According to r2SCAN, Sc$_{\mathrm{Hf}}$ in C15 HfW$_{2}$ (1 in 8) has a substitution energy of 0.71 eV. According to PBEsol, a neutral Se-on-Hg antisite in Cd3HgSe4 (R3m) (32-atom cell) has a mean outward shift of the defect site's first shell of neighbours of 0.032 Å and a largest shift of a host atom of 0.200 Å. According to AM05, monoclinic GaAlO$_{3}$ (C2/m) has an energy of formation of -2.46 eV per atom. According to PBEsol, SnSiO4 (Pc) has a density of 3.721 g/cm³, a mean distance to the nearest neighbour of 1.740 Å, a lattice constant a of 5.496 Å, a lattice constant b of 8.061 Å, a lattice constant c of 4.247 Å and a β of the conventional cell of 90.75 °. At the PBEsol level, the (1 1 0) surface plane of TiVCN (P4/mmm) (4.1 Å film) shows a surface energy of 1.65 J/m². According to LDA, In3Ga2AlSb6 (Pm) has a mean distance from In to its 4 nearest neighbours of 2.783 Å and a mean distance from Ga to its 4 nearest neighbours of 2.650 Å. According to PBE, CoNi$_{2}$Cu$_{3}$ (Pmmm) has a volume of 11.4 Å³ per atom. According to PBE+D3, Se substituting for As in InAlAsSb (R3m) (1 in 7) has a substitution energy of 0.12 eV. At the PBE level, BaSr (Pm-3m) shows a density of states within about 0.4 eV of the Fermi level of 1.521 states/eV per atom, a shear modulus (Hill average) of 5.50 GPa, a Young's modulus (Hill average) of 13.95 GPa, an energy of mixing from Sr and Ba in the Im-3m structure of 2.591 meV/atom and a Poisson's ratio (Hill average) of 0.267. At the PET-OMat-S (machine-learned potential) level, Mg2In4SbAs (Cc) (remark: doubtful: the cell and its end members may not have kept one structure) shows an energy of mixing from MgIn2Sb and MgIn2As in the Cm structure of -2.771 meV/atom. According to r2SCAN, Zn$_{\mathrm{i}}$ (q = 0) in Hf$_{3}$ZnN (Cmcm) (30-atom cell) has a largest shift of a host atom of 0.564 Å. At the rSCAN level, Nb$_{\mathrm{i}}$ (q = 0) in NbMoGe$_{4}$ (Pmc2$_{1}$) (24-atom cell) shows a density of states within about 0.4 eV of the Fermi level of 0.246 states/eV per atom. In the lab, bulk Ca2CuO2Cl2 (I4/mmm) shows a band gap of 2.0 eV (single crystal, 77 K, scanning tunnelling spectroscopy). According to PBE, the (100) surface of Ca2CuO2Cl2 (I4/mmm) (3.8 Å film) has a calculated band gap of 0.00 eV. According to LDA, Al$_{\mathrm{Sn}}$ in cotunnite-type tin(II) chloride (12.5% Al) has a net spin moment of the cell of 0.995 μB and a largest spin moment on one atom of 0.141 μB. At the PBE level, the (1 0 0) surface plane of SnO$_{2}$ (stannic oxide) (P4$_{2}$/nmc) (14.4 Å film) shows a surface energy of 0.81 J/m². According to PBEsol, AuAgIn (F$\bar{4}$3m) (remark: doubtful) has a density of states within about 0.4 eV of the Fermi level of 0.364 states/eV per atom. At the vdW-DF2 level, the (1 1 0) surface plane of GeSiO$_{4}$ (C222$_{1}$) (5.1 Å film) (remark: doubtful: it includes the strain energy of another functional's geometry) shows a surface energy of 0.75 J/m². According to HSE06@PBE, the (11-20) surface of A-type Y2O3 (P-3m1) (5.5 Å film) has an ionization potential of 5.06 eV. According to PBEsol, the (010) surface of Mg4CdO5 (Immm) (8.7 Å film) has a mean distance to the nearest neighbour of 2.125 Å, a distance between the film's outermost nuclei of 6.919 Å and a shortest distance between two atoms of 2.067 Å. At the MACE-MPA-0 (machine-learned potential) level, a neutral O interstitial in Ga2Al2N2AsP (P2) (32-atom cell, from the pure elements) (remark: doubtful: it relaxed to a cell whose proportions differ from the given one's by over 8%) shows a defect formation energy of -2.17 eV. According to PBEsol, Cu$_{\mathrm{Co}}$ in rutile-type cobalt difluoride (under -1.6% of biaxial strain in the (001) plane, 1 in 8) has a lattice constant a of 4.542 Å, a lattice constant c of 3.243 Å, a mean distance from the doped site to its 6 nearest neighbours of 2.076 Å and a change in volume per atom of 0.176 %. According to PBEsol, the (1 1 0) surface plane of TiTaRu$_{2}$ (P4/mmm) (8.7 Å film) has a mean distance to the nearest neighbour of 2.609 Å, a distance between the film's outermost nuclei of 6.694 Å and a shortest distance between two atoms of 2.539 Å. According to rev-vdW-DF2, In$_{\mathrm{Mo}}$ (site 1 of 2) in 1T'-molybdenum ditelluride (25% In) has a density of states within about 0.4 eV of the Fermi level of 0.521 states/eV per atom. According to rev-vdW-DF2, Ni$_{\mathrm{Pt}}$ (q = 0) in PtNiTe$_{2}$ (R3m) (under +1.5% of biaxial strain in the (0001) plane, 28-atom cell, from the pure elements) has a defect formation energy of 0.38 eV. At the PET-OMat-S (machine-learned potential) level, Hf substituting for Sc in Sc4Ir7Si6 (Im-3m) (1 in 8) shows a substitution energy of 0.09 eV. According to PBE, a neutral Zn-on-Pd antisite (next to 1 Mn, 8 Pd and 4 Zn) in MnPd4Zn (P21/m) (24-atom cell) (remark: not the ground state) has a density of states within about 0.4 eV of the Fermi level of 0.405 states/eV per atom, a spin polarisation near the Fermi level of -3.79 %, a net spin moment of the cell of 18 μB and a largest spin moment on one atom of 3.896 μB. At the PBE level, the (1 1 1) surface plane of L12 LiAl$_{3}$ (11.6 Å film) shows a mean distance to the nearest neighbour of 2.829 Å, a distance between the film's outermost nuclei of 9.793 Å and a shortest distance between two atoms of 2.813 Å. At the LDA level, Heusler LiNi$_{2}$Sn shows a density of states within about 0.2 eV of the Fermi level of 0.616 states/eV per atom and a mean Fermi velocity of 5.404 10⁵ m/s. At the PBE+D3(BJ) level, a 2D form of HfTiS$_{2}$Se$_{2}$ (Pm) (3 layers) (remark: doubtful) shows a density of states within about 0.2 eV of the Fermi level of 0.120 states/eV per atom. According to PBE, GaAlSbBi (P3m1) (under +0.75% of biaxial strain in the (0001) plane (on the ordered crystal's own axes)) has a lattice constant a of 4.494 Å and a lattice constant c of 7.337 Å. At the PBE+D3(BJ) level, C substituting for P in GaP (P3m1) (1 in 18) (remark: doubtful: it includes the strain energy of another functional's geometry) shows a substitution energy of 2.67 eV. At the LDA level, the (001) surface of ScAlO3 (C2/m) (12.8 Å film) (remark: doubtful: it includes the strain energy of another functional's geometry) shows a surface energy of 1.23 J/m².